Within PBE+D3(BJ), GaB5N4As2 (space group Amm2) (lattice parameters set to GaB5N4P2 values) is found to have a density of states within about 0.4 eV of the Fermi level of 0.093 states/eV per atom. In6GaSb7 (space group R3m) (+1.6% (0001) biaxial strain, out-of-plane dimension fixed) was studied in DFT-PBE (remark: doubtful), where its density of states within about 0.4 eV of the Fermi level equals 0.068 states/eV per atom. Within DFT-PBEsol, TiS (space group Pnma) (lattice parameters set to TiSe values) is found to have a density of states within about 0.4 eV of the Fermi level of 0.685 states/eV per atom. Within DFT-PBEsol, TiTaAl2 (space group Amm2) (-1% biaxial strain in the (010) plane) is found to have a density of states within about 0.4 eV of the Fermi level of 0.639 states/eV per atom, an energy relative to the unstrained cell of 3.335 meV/atom and a mean in-plane stress, positive in tension of -3.136 GPa. Eu3In2O5F2 (space group I4/mmm) (lattice parameters set to Ba3In2O5F2 values) was studied in DFT-r2SCAN (remark: doubtful), where its density of states within about 0.4 eV of the Fermi level equals 0.295 states/eV per atom and its spin polarisation near the Fermi level equals 86.41 %. Within DFT-PBE, La2Zn17 (space group R-3m) is found to have a density of states within about 0.4 eV of the Fermi level of 0.276 states/eV per atom. Within DFT-PBE, Ti8Al2C3N3 (space group P3m1) is found to have a density of states within about 0.4 eV of the Fermi level of 0.436 states/eV per atom. TiV3O8 (space group P2/m) (at 10 GPa) was studied in DFT-PBEsol, where its density of states within about 0.4 eV of the Fermi level equals 0.465 states/eV per atom, its spin polarisation near the Fermi level equals 72.69 % and its largest spin moment on one atom equals 1.085 μB. In3Ga3Sb2As4 (space group Pm) was studied in MS2 (remark: doubtful), where its density of states within about 0.4 eV of the Fermi level equals 0.036 states/eV per atom. Within PBE+D4, Ag5LiF6 (space group P-3m1) (-1% biaxial strain in the (0001) plane) is found to have a density of states within about 0.4 eV of the Fermi level of 0.074 states/eV per atom. L10 PtFe was studied in DFT-PBEsol (remark: not the ground state), where its density of states within about 0.4 eV of the Fermi level equals 1.073 states/eV per atom and its largest spin moment on one atom equals 2.820 μB. Measurements on it find an ordered moment of 2.8 μB (for Fe, by neutron diffraction, on a bulk sample). YZr2Ni3Al3 (space group Ima2) was studied in DFT (LDA), where its density of states within about 0.4 eV of the Fermi level equals 0.592 states/eV per atom. Within DFT-PBE, Zr3NbN4 (space group Imma) is found to have a density of states within about 0.4 eV of the Fermi level of 0.405 states/eV per atom and an energy relative to the P4/mmm order of 0.456 meV/atom. Within revPBE, Ni6GeSi5 (space group Pmm2) is found to have a density of states within about 0.4 eV of the Fermi level of 0.282 states/eV per atom. WZrO4 (space group P4/mmm) was studied in DFT (LDA), where its density of states within about 0.4 eV of the Fermi level equals 0.546 states/eV per atom. Within DFT-r2SCAN, CoWP (space group Pnma) is found to have a density of states within about 0.4 eV of the Fermi level of 0.553 states/eV per atom. Zr6AlSiC4 (space group P-6m2) was studied in WC, where its density of states within about 0.4 eV of the Fermi level equals 0.295 states/eV per atom. Within DFT-PBEsol, Nb2WCrN4 (space group Fmm2) is found to have a density of states within about 0.4 eV of the Fermi level of 0.336 states/eV per atom, a spin polarisation near the Fermi level of 25.53 % and a largest spin moment on one atom of 1.342 μB. ZrTi3Si8 (space group C222) was studied in DFT (LDA), where its density of states within about 0.4 eV of the Fermi level equals 0.355 states/eV per atom. Co3Ni5B4 (space group Amm2) (at 2 GPa) was studied in DFT-PBE, where its density of states within about 0.4 eV of the Fermi level equals 0.905 states/eV per atom, its spin polarisation near the Fermi level equals -20.27 % and its largest spin moment on one atom equals 0.620 μB. Within DFT-PBEsol, Ti3CN2 (space group C2/m) is found to have a density of states within about 0.4 eV of the Fermi level of 0.347 states/eV per atom. Mg4Cu4S5Se3 (space group R3m) was studied in DFT-PBEsol, where its density of states within about 0.4 eV of the Fermi level equals 0.561 states/eV per atom. Zr6CP5 (space group C2/m) was studied in rSCAN, where its density of states within about 0.4 eV of the Fermi level equals 0.331 states/eV per atom. HgFeAl4S8 (space group F-43m) was studied in r2SCAN+rVV10, where its density of states within about 0.4 eV of the Fermi level equals 0.181 states/eV per atom, its spin polarisation near the Fermi level equals -99.96 % and its largest spin moment on one atom equals 3.422 μB.